Simulation summary

With RPBE, we obtain for TaV2WO8 (Cmm2) (remark: not the ground state) a density of states within about 0.4 eV of the Fermi energy of 0.339 states/eV per atom, a spin polarization near EF of 33.42 % and a maximum local spin moment of 1.640 μB.
Calculations on AlGaO₃ (R3c) (+2% biaxial (112̄0) strain at constant perpendicular cell length) with PBE+D3 yield a strain-induced change in total energy of 11.12 meV atom⁻¹ and a ⟨σ∥⟩ (tension positive) of 9.056 GPa.
Calculations on PbSe2O5 (P21/c) (-0.5% uniaxial strain along [010]) with r²SCAN+rVV10 yield an electron effective mass m* of 1.65 m0.
Calculations on PdAu (R-3m) with PBEsol (remark: doubtful) yield a density of states within about 0.2 eV of the Fermi energy of 0.652 states/eV per atom.
With r²SCAN+rVV10, we obtain for ZrTe₂ (P3̄m1) a V/N of 31.0 Å^3/atom.
Calculations on CaB6 (Pm-3m) with LDA yield a V/N of 9.8 Å^3/atom. When CaB6 (Pm-3m) is measured, the volume is 10.21 Å³/atom (diffraction).
Calculations on ZnSiTe₃ (R3c) with WC yield a frequency of the lowest Γ-point optical mode (negative values denote imaginary frequencies) of 47.11 cm-1.
Calculations on Ruddlesden–Popper Li₂SrNb₂O₇ (I4/mmm) (uniaxially strained by +1% along [001]) with SevenNet-l3i5 (machine-learned potential) yield a strain-induced change in total energy of 0.285 meV atom⁻¹ and a σ (uniaxial, tension positive) of 0.744 GPa.
Calculations on AlB₄N₃As₂ (Cm) with rev-vdW-DF2 yield a hole effective mass mh* harmonically averaged over directions of 0.448 m0.
With PBEsol, we obtain for ordered Sr₀.₅Ca₀.₅S (P4/mmm) a calculated minimum direct band gap of 2.219 eV.
With HSE06@PBE, we obtain for ordered Mg₀.₅Zn₀.₅O (P3m1) a calculated electronic band gap of 3.30 eV. As measured, Mg0.5Zn0.5O (alloy, P63mc) has a band gap of 4.5 eV (film).
With SevenNet-l3i5 (machine-learned potential), we obtain for LaBiGa₂O₆ (I4̄2m) a V/N of 12.0 Å^3/atom.
With r2SCAN, we obtain for BaSrHfSnO6 (Pmmm) (+1.6% uniaxial strain along [010], other dimensions held) an electron effective mass m* of 0.36 m0.
With PBE, we obtain for ZrTi7Si8 (Pmmm) (+2% uniaxial strain along [100]) a density of states within about 0.4 eV of the Fermi energy of 0.587 states/eV per atom.
Calculations on Au with PET-OMat-S (machine-learned potential) yield a V/N of 17.9 Å^3/atom. Experiment gives it a volume of 16.88 Å³/atom (293 K, diffraction).
With SCAN, we obtain for HfSiC₂ (P3m1) a density of states within about 0.4 eV of the Fermi energy of 0.336 states/eV per atom.
Calculations on PtCu₄ (R3̄m) with PBEsol yield a heat of formation of -0.04 eV per atom.
Calculations on YInF6 (P4/mmm) (+1.5% biaxial strain in the (110) plane) with PET-MAD-S 1.6 (machine-learned potential) yield a strain-induced change in total energy of 3.516 meV atom⁻¹ and a ⟨σ∥⟩ (tension positive) of 1.922 GPa.
Calculations on La₂SbF₂Cl (P4mm) with rVV10 (remark: doubtful: the gap is so narrow that the bands may be inverted) yield a hole effective mass mh* harmonically averaged over directions of 0.214 m0.
With PBE, we obtain for CsCl-type MnAu (biaxial ε∥ = +1.5%, (111) plane) a V/N of 16.8 Å^3/atom.
With PBEsol, we obtain for NaFeO₂ (C2/m) (+2% axial strain along [001] at fixed cross-section) an average nearest-neighbor distance of 2.096 angstrom, a distance from sodium to the closest atom in its first coordination shell of 2.369 angstrom and a d_max from Na to its first coordination shell of 2.419 angstrom.
With MACE-MPA-0 (machine-learned potential), we obtain for orthorhombic KNbO₃ (strained +1.5% in shear between [100] and [010]) a strain-induced change in total energy of 0.761 meV atom⁻¹ and a stress in shear of 1.181 GPa.
With r2SCAN, we obtain for Cr₂Se₃ (R3̄) a magnetization M of 0.00 μB/atom.
Calculations on FeIr₃Sn₄ (R3) (biaxial ε∥ = +0.8%, (0001) plane) with RPBE (remark: not the ground state) yield a density of states at the Fermi level of 0.626 states/eV per atom, a spin polarization near EF of -58.90 % and a maximum local spin moment of 1.892 μB.